Calculated properties

Sc2O3 [No. 167], at 4 gigapascals; DFT (r2SCAN); atomic volume: 11.5 A^3/atom; vs experimental value: Sc2O3 (Ia-3) at ambient pressure: volume = 11.80 Å³/atom (diffraction)
ZrGe3Si2N8 [No. 6]; DFT-LDA; electron effective mass: 0.39 mₑ
GeSSe [No. 156]; PBE+D3(BJ); single-crystal elastic constant C44: 11.19 GPa; Poisson's ratio (Voigt–Reuss–Hill average): 0.265
Li2MgSi2O6 [R-3]; PBE+D3; electron effective mass: 0.45 mₑ
CdZnSSe [P3m1], -3% biaxial strain in the (0001) plane; Stillinger-Weber (force field); atomic volume: 22.5 A^3/atom
Ta2IrCo5 [No. 38]; DFT (PBEsol); atomic volume: 12.2 A^3/atom
2H-TaS2; r2SCAN+D3(BJ); density of states N(E) averaged over approximately E_F ± 0.2 eV: 0.727 states/eV per atom
TiTa6 [R-3]; EAM (force field); lowest ω_opt(Γ) (< 0 if imaginary): 76.48 cm-1
Cu3In2GaSe6 [No. 115]; SevenNet-0 (machine-learned potential); atomic volume: 24.5 A^3/atom
HfSSe, two-dimensional (2D) nanosheet; DFT (PBEsol); calculated minimum direct band gap: 0.930 eV
sylvanite (AuAgTe4); DFT (r2SCAN); enthalpy of formation: -0.09 eV/atom
NbSe2, sheet, +0.75% biaxial strain in its plane; DFT (PBE); calculated band-gap energy: 0.00 eV